DFT results

At the GFN1-xTB (tight binding) level, Al5GaP5Sb (Cm) shows a compression modulus of 70 GPa.
At the MACE-MPA-0 (machine-learned potential) level, Pd3Fe2Mn (Pmmm) shows a compression modulus of 156 GPa.
At the MACE-MPA-0 (machine-learned potential) level, Sc2GeSnO7 (Cm) shows a compression modulus of 117 GPa.
At the PET-OMat-S (machine-learned potential) level, IrMnTi2 (P4/mmm) shows a compression modulus of 204 GPa.
At the DFT (PBEsol) level, AgNb (Cmmm) shows a compression modulus of 157 GPa.
At the PET-OMAD-S (machine-learned potential) level, Zn2CdPtSc2 (Amm2) shows a compression modulus of 106 GPa.
According to MACE-MPA-0 (machine-learned potential), Sc2Hf3C4B (R3m) has a compression modulus of 186 GPa.
Experiment gives PbS (Fm-3m) a bulk modulus of 52.9 GPa. According to DFT (PBEsol), galena (lead sulphide) (Fm-3m) has a compression modulus of 60 GPa.
According to GFN1-xTB (tight binding), Mo3WS6Se2 (Pmm2) (remark: doubtful: it relaxed to a cell whose proportions differ from the given one's by over 8%) has a compression modulus of 53 GPa.
According to DFT (PBEsol), ordered Hg0.5Zn0.5S (P3m1) has a compression modulus of 66 GPa.
In experiments on NbP (I41md), the bulk modulus is 207 GPa (synchrotron XRD in a diamond anvil cell). At the MACE-MPA-0+D3(BJ) (machine-learned potential) level, niobium monophosphide (NbP) (I41md) shows a compression modulus of 259 GPa.
As measured, W (Im-3m) has a bulk modulus of 323 GPa (bcc). At the DFT (PBE) level, bcc wolfram shows a compression modulus of 305 GPa.
In experiments on RbF (Fm-3m), the bulk modulus is 26.2 GPa (NaCl structure, 298 K, adiabatic). According to MACE-MPA-0+D3(BJ) (machine-learned potential), RbF (Fm-3m) has a compression modulus of 26 GPa.
According to EAM (force field), Co8WTi3 (R3m) has a compression modulus of 175 GPa.
At the GFN1-xTB (tight binding) level, ordered CuCl0.8Br0.2 (I4/mmm) shows a compression modulus of 80 GPa.
As measured, CdO (Fm-3m) has a bulk modulus of 150 GPa (powder, high-pressure X-ray diffraction). According to MACE-MPA-0 (machine-learned potential), cadmium monoxide (CdO) (Fm-3m) has a compression modulus of 123 GPa.
According to PET-OMat-S (machine-learned potential), HgMg3STe3 (Pmm2) has a compression modulus of 36 GPa.
At the MACE-MPA-0 (machine-learned potential) level, AgH2AlCO5 (Imma) shows a compression modulus of 56 GPa.
When HfN (Fm-3m) is measured, the bulk modulus is 306 GPa (rock salt). At the MS2 level, rocksalt hafnium(III) nitride shows a compression modulus of 295 GPa.
At the SevenNet-0 (machine-learned potential) level, AgSc2NaO4 (C2/m) shows a compression modulus of 99 GPa.
According to DFT-LDA, BaHfO2S (P4/mmm) (at 3 GPa) has a compression modulus of 148 GPa.
At the PET-OMat-S (machine-learned potential) level, Zn3Cd5SSe7 (R3m) shows a compression modulus of 48 GPa.
At the SevenNet-l3i5 (machine-learned potential) level, Ba2TiRuO6 (Fm-3m) shows a compression modulus of 159 GPa.
At the DFT (PBEsol) level, CsAu (Pm-3m) shows a compression modulus of 15 GPa.